DFT results

| Compound | Symmetry | Case | Functional | V/N [Å^3/atom] | experimental value |
|---|---|---|---|---|---|
| purple plague (AuAl2) | Fm-3m | -1.6% uniaxial strain along [001] | PBE+D3(BJ) | 17.9 | unstrained AuAl2 (Fm-3m): volume 18.00 Å³/atom (diffraction) |
| orthorhombic SiC | Imm2 | - | SevenNet-0 (machine-learned potential) | 10.6 | SiC (24-layer polytype, R3m): volume 10.37 Å³/atom (diffraction) |
| WO3 | Pm-3m | -4.5% uniaxial strain along [001] | GGA-PBEsol | 13.3 | unstrained WO3 (P21/c): volume 13.24 Å³/atom (diffraction) |
| 2H-WSe2 | P63/mmc | - | LDA | 19.5 | volume 20.26 Å³/atom (diffraction) |
| alpha-GaN | - | - | PET-OMat-S+D3(BJ) (machine-learned potential) | 11.5 | volume 11.52 Å³/atom (diffraction) |
| B1 PbTe | - | pressurized to 1.5 GPa | LDA | 31.1 | PbTe (Fm-3m) at ambient pressure: volume 33.73 Å³/atom (diffraction) |
| trigonal ordered Ge0.2Si0.8C | P3m1 | - | GFN1-xTB (tight binding) | 11.5 | - |
| AlB3N2As2 | Pmm2 | at 4 GPa | rev-vdW-DF2 | 12.6 | - |
| tetragonal NaAsTe2 | P4/mbm | pressurized to 1.5 GPa | PET-OMat-S (machine-learned potential) | 25.7 | - |
| rhombohedral SnMgSe2 | R-3m | - | GGA-PBE | 25.1 | - |
| rock-salt AgF | Fm-3m | - | PBE+D3 | 15.6 | volume 14.89 Å³/atom (diffraction) |
| SiGe5 | I-4m2 | at 3 GPa | Tersoff (force field) | 21.4 | - |
| trigonal LaScMn2O6 | P-3m1 | - | GGA-PBEsol | 12.4 | - |
| GeSc2Se2Te2 | Imm2 | at 1 GPa | GGA-PBE | 26.1 | - |
| orthorhombic ordered In0.25Al0.75Sb | Amm2 | - | PET-MAD-S 1.6 (machine-learned potential) | 30.8 | - |
| Nb3WNi4Si4 | Pm | - | PET-MAD-S 1.6 (machine-learned potential) | 13.1 | - |